Calculated properties

At the PET-OMAD-S (machine-learned potential) level, C3N4Nb5V2 (#44) shows a lowest zone-center optical phonon frequency (negative if imaginary) of -168.5 cm⁻¹.
At the r²SCAN level, ZrGeO4 (Cmmm) (on the lattice of TiGeO4) shows a theoretical bandgap of 2.30 eV.
According to EAM (force field), CoCu2Ni2 (#160) (-0.5% (0001) biaxial strain) has a mean atomic volume of 11.2 Å^3/atom.
According to GGA-PBEsol, MoNa2O6Zr (#146) has a mass density of 4.516 g/cm3, a mean nearest-neighbour (NN) spacing of 2.018 angstrom and a unit-cell edge length a of 5.522 angstrom.
According to MACE-MPA-0 (machine-learned potential), Bi2CdO6 (#136) has a C44 of 38.36 GPa, a ν_VRH of 0.316, a polycrystalline P-wave velocity of 4.590 km s⁻¹, a transverse sound velocity vt of the polycrystalline aggregate of 2.380 km s⁻¹ and an elastic Debye temperature θD of 323.9 K.
According to PET-OMat-S (machine-learned potential), C5Nb4Ti4 (#8) has a mean atomic volume of 13.0 Å^3/atom.
At the GGA-PBEsol level, Al7As2N2P3 (#8) (at 6 gigapascals) shows a unit-cell edge length a of 11.96 angstrom, a unit-cell parameter b of 3.630 angstrom, a unit-cell parameter c of 10.67 angstrom, a mass density of 3.302 g/cm3, a mean nearest-neighbour (NN) spacing of 2.140 angstrom and a d_min(Al–first shell) of 1.888 angstrom.
According to GGA-PBE, Nb has an average DOS within approximately ±0.2 eV of the Fermi level of 1.540 states/eV per atom and a Fermi velocity averaged over the Fermi surface of 5.520 10⁵ m/s.
At the revPBE level, a nanosheet of SSe5Sn3 (biaxial strain ε∥ = +2%) (remark: doubtful) shows an average electron effective mass of 0.36 m_e.
According to GGA-PBE, β-GaN has an energy difference ΔE with respect to the wurtzite phase of 5.12 meV per atom.
At the GGA-PBE level, CoF4In (#215) shows a ΔEf of -1.77 eV/atom.
At the WC level, Ag3In (#221) (cell parameters taken from Cd3In) (remark: doubtful) shows a Fermi velocity averaged over the Fermi surface of 11.01 10⁵ m/s.
At the LDA level, Al2InN3 (#156) (+3% strain along the [11-20] axis, no transverse cell relaxation) shows a theoretical bandgap of 1.17 eV.
At the PET-OMat-S (machine-learned potential) level, IrMn (C2/m) shows a mean atomic volume of 13.5 Å^3/atom. Experimentally, IrMn (P4/mmm) has a volume of 13.53 Å³/atom (diffraction).
According to r²SCAN, AlBN2 (#156) (at 10 gigapascals) has a directionally averaged hole effective mass (harmonic mean) of 0.900 m_e.
According to HSEsol, FeSi-type OsSi (#198) has a theoretical bandgap of 1.14 eV. As measured, it has a band gap of 0.34 eV (cubic).
At the GGA-PBE level, CuMgO4Zn2 (#8) shows a mass density of 4.791 g/cm3, a mean nearest-neighbour (NN) spacing of 1.983 angstrom, a unit-cell edge length a of 11.97 angstrom, a unit-cell parameter b of 3.276 angstrom, a unit-cell parameter c of 5.667 angstrom and an angle β between the conventional lattice vectors a and c of 118.2 degrees.
According to AM05, HfN5Nb2Zr2 (#160) has a theoretical bandgap of 0.00 eV.
At the MACE-MPA-0 (machine-learned potential) level, M'-O4TaY (-0.8% (001) biaxial strain) shows a mean atomic volume of 12.6 Å^3/atom. Measurements on unstrained O4TaY (P2/c) find a volume of 12.22 Å³/atom (diffraction).
According to PET-OMat-S+D3(BJ) (machine-learned potential), AsBiO6Sr2 (#87) (-3% (001) biaxial strain) has an E(ε) − E(0) of 19.51 meV per atom and an avg. in-plane stress (+ = tension) of -7.849 GPa.
According to GW (G0W0 from PBEsol), BeCdIN (#156) (at 5 gigapascals) has a theoretical bandgap of 1.55 eV.
At the PET-OMAD-S (machine-learned potential) level, Cu6InSn (P4/mmm) (-0.5% biaxial strain in the (001) plane) shows an E(ε) − E(0) of 0.234 meV per atom and an avg. in-plane stress (+ = tension) of -0.557 GPa.
According to SevenNet-l3i5 (machine-learned potential), Co4NbW (#187) has a mean atomic volume of 12.4 Å^3/atom.
According to GGA-PBE, Hg3S2Se (P3m1) (at 4 GPa) has a volume strain εV of -6.856 %.
At the GGA-PBE level, Zr4Al3C6 (P63/mmc) (+3.6% shear strain between [0001] and [11-20]) shows an average DOS within approximately ±0.4 eV of the Fermi level of 0.096 states/eV per atom.
According to GGA-PBE, HfNb4N5 (I4/mmm) (at 6 GPa) has a unit-cell edge length a of 3.104 angstrom, a unit-cell parameter c of 22.43 angstrom, a mass density of 9.528 g/cm3, a mean nearest-neighbour (NN) spacing of 2.190 angstrom, a d_min(Nb–first shell) of 2.192 angstrom and a largest Nb–ligand distance in the first coordination shell of 2.390 angstrom.
At the LDA level, a sheet of Ga2SeS (remark: without LO-TO splitting) shows a highest Γ-point phonon frequency of 346 cm⁻¹.
At the SCAN level, Ge2O6SSe (#6) shows an average electron effective mass of 0.74 m_e.
At the GGA-PBE level, layered perovskite MoO4Sr2 (cell parameters taken from Sr2SnO4) shows an average DOS within approximately ±0.2 eV of the Fermi level of 0.321 states/eV per atom, a spin polarisation in the vicinity of the Fermi level of 68.25 % and a max. atomic spin moment ms of 1.345 μB.
At the GGA-PBE level, AgAuGa2 (#225) shows a mean atomic volume of 18.1 Å^3/atom.
According to GGA-PBE, FeNi3 (#59) has a mean atomic volume of 11.1 Å^3/atom. Measurements on FeNi3 (Pm-3m) find a volume of 11.14 Å³/atom (diffraction).
According to GGA-PBE, PdNi3GeSi3 (Pm) has a unit-cell edge length a of 5.366 angstrom, a unit-cell parameter b of 3.394 angstrom, a unit-cell parameter c of 5.861 angstrom, a mass density of 6.834 g/cm3, a mean nearest-neighbour (NN) spacing of 2.344 angstrom and an angle β between the conventional lattice vectors a and c of 90.34 degrees.